Calculated properties

[HSE06] LaBaF5 (P4/nmm, no. 129): calculated band gap E_g = 8.56 eV
[r2SCAN] LaAsSe3 (Pna2_1, no. 33): calculated band gap E_g = 1.28 eV
[r2SCAN] Al2Se3 (Cc): calculated band gap E_g = 2.61 eV; vs observed: band gap = 3.1 eV
[G0W0 with spin-orbit coupling] SrBa2TeO6 (C2/m, no. 12): calculated band gap E_g = 6.03 eV
[HSE06] La4Ti3O12 (R-3): calculated band gap E_g = 4.65 eV; vs observed: band gap = 3.95 eV (powder, diffuse reflectance onset)
[HSE06] NbTaO4 (C2/m, no. 12): calculated band gap E_g = 0.64 eV
[GW (G₀W₀@HSE06)] Pb2K2O3 (I2_13, no. 199): calculated band gap E_g = 3.14 eV
[r2SCANh] Cr6O11 (P-1, no. 2): calculated band gap E_g = 0.00 eV
[HSE06] Ga2PbO4 (Ama2, no. 40): calculated band gap E_g = 4.78 eV
[HSE06] Rb3BS3 (P2_1/c, no. 14): calculated band gap E_g = 3.70 eV
[HSE06] Rb4U3O8(AsO4)2 (P21/m): calculated band gap E_g = 4.04 eV
[r2SCAN+U] ZnFeC2O6 (R-3, no. 148): calculated band gap E_g = 3.29 eV
[r2SCAN] PtMg2 (I4/mcm, no. 140): calculated band gap E_g = 0.00 eV
[r2SCANh] FeCdLiF6 (P-31c, no. 163): calculated band gap E_g = 4.43 eV
[HSE06] Co2Sr3O6 (C2/m, no. 12): calculated band gap E_g = 2.52 eV
[GW (G₀W₀@HSE06)] β-Ga2Se3 (Cc, no. 9): calculated band gap E_g = 2.65 eV; vs observed: band gap = 1.98 eV (β, 300 K, indirect, optical absorption)
[r2SCAN] Al2Mg2Te2S3 (P-3m1, no. 164): calculated band gap E_g = 2.74 eV
[r2SCAN+U] CoNiRbF6 (Imma, no. 74): calculated band gap E_g = 1.11 eV
[HSE06] wurtzite MgSe (P63mc): calculated band gap E_g = 3.63 eV; vs observed: MgSe (zincblende, F-43m): band gap = 4.0 eV
[r2SCAN] Mn4Zr3Si4 (Immm, no. 71): calculated band gap E_g = 0.00 eV
[HSE06] AlCdAgTe3 (Cm, no. 8): calculated band gap E_g = 1.33 eV
[HSE06 with spin-orbit coupling] tetragonal PdO (P4_2/mmc, no. 131): calculated band gap E_g = 0.85 eV; vs observed: band gap = 1.0 eV
[HSE06] Co4K10O9 (P1, no. 1): calculated band gap E_g = 2.94 eV
[HSE06] ZrMgO3 (R3c, no. 161): calculated band gap E_g = 6.51 eV
[DD-RSH-CAM with spin-orbit coupling] Al3CuAs2Se2 (P-4m2, no. 115): calculated band gap E_g = 2.36 eV
[HSE06] Cd2HgMgS4 (I-42m, no. 121): calculated band gap E_g = 2.18 eV
[HSE06] Ga4In2O9 (P-3c1, no. 165): calculated band gap E_g = 3.71 eV
[HSE06] Rb2Ge2Se5 (C2/c, no. 15): calculated band gap E_g = 2.57 eV
[HSE06] pyrophyllite dehydroxylate (Al2Si4O11): calculated band gap E_g = 6.11 eV
[r2SCAN] Mn2VGe (Fm-3m): calculated band gap E_g = 0.00 eV
[HSE06] Na2BeSe2 (Ibam): calculated band gap E_g = 3.80 eV
[HSE06] Mg2GeSiN4 (Pmn2_1, no. 31): calculated band gap E_g = 4.00 eV